Calculated properties

mBEEF gives Ga2O8SbTa in Cmmm (pressurized to 6 GPa) a computed minimum vertical band gap of 2.501 eV.

SevenNet-l3i5+D3(BJ) (machine-learned potential) gives ilmenite-type magnesium titanium trioxide (uniaxially strained by -3% along [0001]) an average volume per atom of 10 Å3/atom. Experimentally, unstrained MgTiO3 (R-3) has a volume of 10.25 Å³/atom (diffraction).

DFT (r2SCAN) predicts that Al4CoNb4Pt3 in Pm (uniaxially strained by -2.4% along [010]) has a lattice parameter a of 6.649 Å, a unit cell dimension b of 3.678 Å, a lattice parameter c of 7.561 Å, a theoretical density of 10.09 g/cm³, an average nearest-neighbor distance ⟨d_NN⟩ of 2.508 Å and a minimum first-shell coordination distance d_min of Pt of 2.403 Å.

DFT (PBEsol) predicts that Cr2NPtW in P4/mmm has a heat of formation of -0.4 eV atom⁻¹.

DFT (r2SCAN) gives Mo3Nb4V2 in P-3m1 ((0001) in-plane biaxial strain of +2%, no out-of-plane cell relaxation) (remark: doubtful) a strain energy per atom of 16.34 meV atom⁻¹.

LAK predicts that SrCrO4 in Pnma (on the lattice of BaCrO4) has a computed band gap of 2.9 eV. Measurements on unstrained SrCrO4 (P21/c) find a band gap of 2.44 eV.

DFT (r2SCAN) predicts that As2K2Sn in Ibam (uniaxially strained by -0.8% along [010]) has a computed minimum vertical band gap of 1.389 eV.

HISS predicts that CeNi in Cmcm (uniaxially strained by +1% along [010]) has a computed band gap of 0.0 eV. In experiments on unstrained CeNi (Cmcm), the band gap is 0 eV (a metal, no gap).

hybrid DFT (HSE06) predicts that cristobalite-type NOP in I212121 has a computed minimum vertical band gap of 7.211 eV, a hole effective mass m_h* harmonically averaged over directions of 2.052 m_0, an isotropic shear modulus μ (Hill approximation) of 59.00 GPa, an E_VRH of 130.3 GPa, a ν (Hill average) of 0.104 and an aggregate compressional wave velocity V_P of 7.077 km/s.

DFT (r2SCAN) gives barium titanium trisulfide in P4mm a computed band gap of 0.0 eV. Experiment gives BaTiS3 (hexagonal, P63cm) a band gap of 0.3 eV (approximate value).

PBEsol+DMFT gives Cu2O3Sr in Pmmn (-0.8% (010) biaxial strain) a largest long-lived d-shell local moment in the paramagnetic state of 0.791 Bohr magnetons and a largest instantaneous d-shell magnetic moment of 0.919 Bohr magnetons.

HSE03 predicts that As6Ca4Cu8GeSi in I-42m has a density of states N(E) averaged over approximately E_F ± 0.4 eV of 0.226 states/eV per atom.

SevenNet-0 (machine-learned potential) predicts that Co8Fe4Si3Sn in Pm-3m has an isotropic shear modulus μ (Hill approximation) of 44.32 GPa, an E_VRH of 124.8 GPa, a C11 of 251.5 GPa, a C12 of 214.8 GPa, a C44 of 78.79 GPa and a ν (Hill average) of 0.408.

DFT (r2SCAN) predicts that GeSiO4 in P-421m (-0.8% biaxial strain in the (001) plane) has a hole effective mass m_h* harmonically averaged over directions of 1.260 m_0, a strain energy per atom of 1.900 meV atom⁻¹ and a mean in-plane normal stress in the tension-positive convention of -3.990 GPa.

AM05 predicts that Na2In2S3Te in C2 has an electron effective mass m* of 0.27 m_0.

PET-OMAD-S (machine-learned potential) gives YZn2Al in Cmcm a heat of formation of -0.4 eV atom⁻¹.